At the DFT-LDA level, inverse spinel Mg₂SnO₄ (Imma) shows a calculated band gap E_g of 2.43 eV.
According to PBE+U, tetragonal EuPd₂Sn₂ intermetallic (P4/nmm) has a highest spin magnetic moment among all atomic sites of 6.730 μ_B.
At the GW (G0W0 from PBE) level, KNaCl2 (P-3m1) (+1.5% biaxial strain in the (0001) plane) shows a calculated band gap E_g of 7.78 eV.
At the GGA-PBEsol level, orthorhombic lithium gallium oxide (LiGaO₂) (Cmmm) shows a calculated band gap E_g of 2.66 eV. In experiments on LiGaO2 (orthorhombic, Pna21), the band gap is 5.6 eV.
At the GGA-PBE level, Ti2HfCN2 (Immm) shows a unit cell dimension a of 3.096 angstrom, a lattice parameter b of 4.434 angstrom, a c-axis lattice parameter of 9.263 angstrom, a crystallographic density D_x of 8.208 g/cm^3, a mean nearest-neighbour (NN) spacing of 2.179 angstrom and a shortest bond length from Ti to its first coordination sphere of 2.164 angstrom.
According to r²SCAN+D3(BJ)-ATM, trigonal platinum sulfide (PtS₂) (P-3m1) (-1.6% biaxial strain in the (0001) plane) (remark: doubtful: it relaxed to a cell whose proportions differ from the given one's by over 8%) has a strain energy of 6.586 meV per atom and a mean in-plane normal stress in the tension-positive convention of -3.456 GPa.
At the GGA-PBEsol level, hexagonal yttrium manganese nickel oxide (Y₂MnNiO₆) (P-6m2) shows a total magnetic moment per atom of 0.38 μ_B/atom. Experiment gives Y2MnNiO6 (P21/c) a saturation moment per atom of 0.485 μB (polycrystal, magnetisation at 5 K and 5 T).
According to PBE+U, NaZnVO4 (Cmcm) has an atomic volume of 12.6 Å3/atom.
At the PET-MAD-S 1.6 (machine-learned potential) level, hexagonal YSc intermetallic (P-6m2) (+0.75% uniaxial strain along [0001]) shows a strain energy of 0.387 meV per atom and a uniaxial stress (tension positive) of 0.542 GPa.
According to PET-OMAD-S (machine-learned potential), rhombohedral ordered Al₀.₄Sc₀.₆N (R-3m) has an atomic volume of 10.0 Å3/atom.
According to GGA-PBEsol, tetragonal strontium barium titanium oxide (SrBaTi₂O₆) (P4/mmm) has an atomic volume of 12.2 Å3/atom.
According to LAK, diamond-structure Si (at 10 GPa) has an atomic volume of 18.7 Å3/atom. Experiment gives Si (Fd-3m) at ambient pressure a volume of 20.02 Å³/atom (diffraction).
At the GGA-PBEsol level, FeTeSe (Pmn21) (+0.75% uniaxial strain along [010]) (remark: doubtful: the gap is so narrow that the bands may be crossed or inverted) shows a calculated band gap E_g of 0.10 eV.
According to PBE+D3, wurtzite InN (P6₃mc) (at 1.5 GPa) has a softest optical mode frequency at q = 0 (negative if unstable) of 76.56 cm⁻¹.
At the revTPSS level, cubic cesium lead fluoride (Cs₂PbF₆) (Fm-3m) (at 1 GPa) shows a calculated band gap E_g of 4.17 eV.
According to HSEsol, trigonal Zn₃S₂Te (P3m1) (+2% biaxial strain in the (0001) plane, other dimensions held) has a calculated direct band gap of 1.268 eV.
According to GGA-PBE, tetragonal ordered Sn₀.₁Si₀.₄Ge₀.₅ (I-4m2) has a B_0 of 67 GPa.
At the r²SCAN level, monoclinic Cd₃SSe₂ (Cm) shows a harmonic mean of the directional hole effective masses of 0.330 mₑ.
According to GGA-PBEsol, half-Heusler TiCoSb (F-43m) (+2.4% uniaxial strain along [110]) has a calculated direct band gap of 1.722 eV.
At the GGA-PBEsol level, Pd3In (Pm-3m) shows a longitudinal sound velocity v_l (polycrystalline) of 4.541 km/s, a shear sound speed (polycrystalline) of 2.054 km/s and a Debye temperature from elastic constants of 275.7 K.
At the GGA-PBE level, HfTi2NbO8 (Cmmm) (on the lattice of HfTi2VO8) shows a calculated band gap E_g of 0.00 eV.
At the DFT-LDA level, monoclinic titanium platinum sulfide (TiPtS₄) (P2/m) (remark: doubtful: it includes the strain energy of another functional's geometry) shows a ΔE_f of -0.96 eV atom⁻¹.
According to GGA-PBEsol, hexagonal Hf₃Ti₂Ga₃ intermetallic (P6₃/mcm) (-1.6% biaxial strain in the (0001) plane) has a total magnetic moment per atom of 0.09 μ_B/atom.
According to PW91, tetragonal ordered W₀.₇₅Mo₀.₂₅O₃ (I4mm) (-1% biaxial strain in the (001) plane) (remark: doubtful: the gap is so narrow that the bands may be inverted) has a harmonic mean of the directional hole effective masses of 1.594 mₑ.